| crystal | space group | system | method | remark | result | experiment |
|---|---|---|---|---|---|---|
| Ta4NbMoC3 | P3m1, No. 156 | - | PBEsol | - | C44 120.7 GPa; Poisson's ratio ν_H in the Hill approximation 0.274; speed of sound (longitudinal, polycrystalline) 5.915 km s⁻¹; polycrystalline transverse sound velocity 3.301 km s⁻¹; Debye temperature from elastic constants 460.4 K | - |
| Na3InP2O8 | C2/m | - | HSE06 | - | computed direct band gap 5.675 eV | - |
| PdAu2Zn2 | R-3m, No. 166 | (0001) biaxial strain, ε = -1% | PBEsol | - | volume per atom 15.0 Å^3/atom | - |
| LiCu3 | Pm-3m | +2.4% shear strain between [110] and [001] | PBEsol | without LO-TO splitting | ω_max(Γ) 447 1/cm | - |
| Ga2Se3 | I4_1md, No. 109 | (001) biaxial strain, ε = +2.4% | LDA | - | volume per atom 28.0 Å^3/atom | unstrained Ga2Se3 (Cc): volume = 24.56 Å³/atom (diffraction) |
| ZrPdIn | P6_3/mmc, No. 194 | - | PBEsol | - | bulk modulus K 133 GPa | - |
| Mo2RhNi | Pmmm, No. 47 | - | PBEsol | - | formation energy per atom -0.10 eV/atom | - |
| B1 YN | - | +1.5% (001) biaxial strain, out-of-plane dimension fixed | PBEsol | without LO-TO splitting | ω_max(Γ) 212 1/cm | - |
| CsCl-type MnPd | - | (110) biaxial strain, ε = -1% | r2SCAN | not the ground state | mean density of states in a window of roughly ±0.2 eV centred on E_F 0.490 states/eV per atom; spin polarization around the Fermi energy -44.34 %; largest on-site spin moment 4.223 μ_B; strain-induced change in total energy 0.841 meV/atom; mean biaxial stress (tension positive) -1.635 GPa | unstrained MnPd (P4/mmm): ordered moment = 4.4 μB (for Mn, neutron diffraction) |
| IrPdGeSi | Pmn2_1, No. 31 | - | HSE06 | - | formation energy per atom -0.67 eV/atom | - |
| Ta5Hg | P4/mmm, No. 123 | - | LDA | - | mean density of states in a window of roughly ±0.2 eV centred on E_F 1.047 states/eV per atom | - |
| SnSe3 | P4/mmm | - | PBEsol | - | volume per atom 23.8 Å^3/atom | - |